Computed values

Ca2Ni3As (R-3m) | SevenNet-l3i5 (machine-learned potential) | cell volume per atom 16.0 Å3/atom
LiScSe2 (P-3m1) | PET-OMAD-S (machine-learned potential) | cell volume per atom 19.9 Å3/atom
NaLa2TaS6 (P2_1/c) | r2SCAN meta-GGA | cell volume per atom 23.1 Å3/atom
PdGeSi (I4mm) | PET-OMat-S (machine-learned potential) | cell volume per atom 16.2 Å3/atom
MgCdZn2Te4 (Cm) | SevenNet-0+D3(BJ) (machine-learned potential) | cell volume per atom 30.8 Å3/atom
In3AlAs2Sb2 (P3m1), +2% uniaxial strain along [0001] | PET-OMAD-S (machine-learned potential) | cell volume per atom 30.1 Å3/atom
galena (lead sulphide) (Fm-3m) | r2SCAN meta-GGA | cell volume per atom 26.7 Å3/atom [measured: volume 26.15 Å³/atom (diffraction)]
HfSi (P63/mmc) | PET-OMAD-S (machine-learned potential) | cell volume per atom 23.3 Å3/atom [measured: HfSi (Pnma): volume 16.97 Å³/atom (diffraction)]